When a carbon dopant on a nitrogen site in Ti₄BNS₂ (P3̄m1) (1 in 4) is calculated with DFT-PBEsol, the density of states within about 0.4 eV of the Fermi energy is 0.310 states/eV per atom.
When B4 magnesium selenide is calculated with DFT-r2SCAN, the length of lattice vector a is 4.216 Å, the unit-cell edge length c is 6.805 Å, the mass density is 3.274 g/cc, the average nearest-neighbor distance ⟨dNN⟩ is 2.570 Å and the minimum atomic pair distance r_min is 2.570 Å. As measured, it has a = 4.145, c = 6.723 Å (hexagonal). As measured, MgSe (cubic) has a density of 4.2 g/cm³.
When a neutral aluminum-site vacancy in LaYAl₂O₆ (R32) (40-atom cell) is calculated with B3LYP, the theoretical largest gap near EF is 5.227 eV, the theoretical highest occupied to lowest unoccupied eigenvalue gap is 1.324 eV, the M_tot per cell is 3 μB and the maximum local spin moment is 0.505 μB.
We ran BLYP+D3(BJ) on a (010)-oriented surface of Ga₃As₂Sb (Imm2) (12.3 Å film) and found that its ionisation energy is 4.21 eV.
When a (001)-cut slab of zirconia (about 14 Å thick) is calculated with DFT (LDA), the ionisation energy is 6.28 eV.
We ran DFT-PBEsol on a (010)-oriented surface of silver copper sulfide (Cmcm) (6.7 Å film) and found that its theoretical bandgap energy is 0.47 eV. As measured, bulk AgCuS (room-temperature orthorhombic (beta), Cmc21) has a band gap of 0.9 eV (optical diffuse reflectance).
When the (010) surface of In2Ga2As3Sb (Cm) (4.2 Å film) is calculated with DFT-PBEsol, the theoretical bandgap energy is 1.37 eV.
When ScNbGa₂Sb₂ (Amm2) is calculated with DFT-PBE, the density of states within about 0.2 eV of the Fermi energy is 0.327 states/eV per atom.
We ran DFT-r2SCAN on a (100)-oriented surface of orthorhombic magnesium silicon nitride (13.3 Å film) and found that its conduction band minimum below the vacuum level is 2.34 eV.
We ran DFT-r2SCAN on La₄HfZr₂O₁₂ (R3̄) (remark: doubtful: it includes the strain energy of another functional's geometry) and found that its ΔH_mix relative to La₄Zr₃O₁₂ (R3̄) and La₄Hf₃O₁₂ (R3̄) is -1.916 meV/atom.
We ran DFT-PBE on Al₄Ga₂PAs₂Sb₃ (Pm) and found that its mass density is 4.187 g/cc, its average nearest-neighbor distance ⟨dNN⟩ is 2.511 Å, its length of lattice vector a is 5.919 Å, its unit-cell edge length b is 4.207 Å, its unit-cell edge length c is 12.64 Å and its conventional-cell β is 90.03 deg.
We ran DFT-PBEsol on AgCuIn₂S₄ (I4̄) and found that its volume is 22.2 Å^3/atom.
When a sheet of BP (P63/mmc) (3 layers) is calculated with rev-vdW-DF2, the lowest zone-center optical phonon frequency (negative if imaginary) is 24.94 1/cm.
We ran PET-OMAD-S (machine-learned potential) on GaAl₂Sb₃ (P3m1) and found that its volume is 28.9 Å^3/atom.
When a nanosheet of rhombohedral tungsten disulfide (2 layers) is calculated with PBE+D3(BJ), the cleavage energy Ecl is 0.57 J/m^2.
We ran MACE-MPA-0 (machine-learned potential) on CsKH₆SnO₆ (R3) and found that its Debye temperature from elastic constants is 203.4 K.
We ran PBE+D3(BJ) on a sheet of HfPt2S6 (C2/m) (1 layer) and found that its electron effective mass is 0.81 mₑ.
When an arsenic dopant on a phosphorus site (site 2 of 6) in ordered In₀.₅Ga₀.₅P (Cm) (1 in 18) is calculated with PBEsol+D3 (remark: doubtful: it includes the strain energy of another functional's geometry), the substitution energy is 0.13 eV.
When neutral hafnium on the silicon site (site 2 of 2) in HfZrSi₂O₈ (I4̄m2) (36-atom cell, from the pure elements) is calculated with DFT-PBEsol (remark: doubtful: it includes the strain energy of another functional's geometry), the formation enthalpy is 0.15 eV.
When NaLiTaNbO₆ (R3) is calculated with AM05, the electron effective mass is 1.13 mₑ.
We ran DFT-PBE on Pb₄SnSeS₄ (Imm2) and found that its volume is 27.2 Å^3/atom.
When a (100)-oriented surface of MnP-type nickel monosilicide (Pnma) (5.2 Å film) is calculated with DFT-PBE, the average nearest-neighbor distance ⟨dNN⟩ is 2.284 Å, the extent of the slab's atomic coordinates along the surface normal is 4.236 Å and the minimum atomic pair distance r_min is 2.271 Å.
We ran PBE+D3(BJ) on ordered SiAs₀.₅P₀.₅ (Cm) and found that its direction-averaged hole mass mh (harmonic mean) is 0.465 mₑ.
We ran DFT-r2SCAN on the (010) surface of TiPtSi2 (Pmc21) (4.7 Å film) and found that its density of states within about 0.2 eV of the Fermi energy is 0.636 states/eV per atom.